In the lab, unstrained HgSe (F-43m) shows a volume of 28.07 Å³/atom (diffraction). When zinc-blende HgSe ((111) plane strained biaxially by +1.2%) is calculated with r2SCAN+rVV10, the volume is 30 Å3/atom. We ran SevenNet-l3i5+D3(BJ) (machine-learned potential) on Ti$_2$BiNaO$_6$ [P4mm, #99] and found that its volume is 12 Å3/atom. Measurements on unstrained ZnS (P63mc) find a volume of 19.81 Å³/atom (diffraction). We ran Stillinger-Weber (force field) on wurtzite ZnS [P63mc] (+1% biaxial strain in the (0001) plane) and found that its volume is 20 Å3/atom. We ran PBE+D3(BJ) on WSnS4 [P-6m2] (+1.2% biaxial strain in the (0001) plane) and found that its volume is 20 Å3/atom. When NiRu [P4/mmm, #123] is calculated with PW91, the volume is 12 Å3/atom. We ran DFT-PBEsol on Nb5Al2C3 [R-3m] (+0.75% biaxial strain in the (0001) plane) and found that its volume is 14 Å3/atom. When D019 YAl3 [P63/mmc] (-1.2% biaxial strain in the (0001) plane) is calculated with PET-OMAD-S (machine-learned potential), the volume is 19 Å3/atom. When β-PtO$_2$ [Pnnm, #58] ((001) plane strained biaxially by +2.4%) is calculated with DFT-PBEsol, the volume is 11 Å3/atom.